DFT results

Q: What does PBEsol give for A-site-ordered perovskite Cu3Cr4YO12?
A: The formation energy is -1.80 eV/atom.

Task: estimate the LDA result for 1T-nickel ditelluride [#164].
Answer: calculated band gap 0.00 eV
Experimentally, NiTe2 (P-3m1) has a band gap of 0 eV (a metal, no gap).